We ran PET-OMAD-S (machine-learned potential) on PbSe in No. 225 (in the PbS lattice) and found that its bulk modulus is 77 GPa. When PbSe (rock salt, Fm-3m) is measured, the bulk modulus is 47.9 GPa (298 K, high-pressure neutron powder diffraction).
When Ba₄Se₃S in No. 221 is calculated with LAK, the bulk modulus is 41 GPa.
We ran DFT (PBE) on Pd2BiSn in P-6m2 and found that its bulk modulus is 94 GPa.
We ran DFT (PBE) on B1 ScN and found that its bulk modulus is 201 GPa. When it is measured, the bulk modulus is 221 GPa (powder, synchrotron XRD in a diamond anvil cell to 53.9 GPa).
When cubic BaPbO₃ is calculated with DFT (PBE), the bulk modulus is 91 GPa.
We ran DFT (PBEsol) on Al₃PAsSb in No. 156 (in the Ga₃PAsSb lattice) and found that its bulk modulus is 72 GPa.
We ran PET-OMat-S (machine-learned potential) on GdYN₂ in No. 187 and found that its bulk modulus is 124 GPa.
We ran RPBE on Mn in No. 229 (remark: not the ground state; doubtful: the cell isn't fully relaxed) and found that its bulk modulus is 244 GPa. Experiment gives Mn (I-43m) a bulk modulus of 118 GPa (293 K).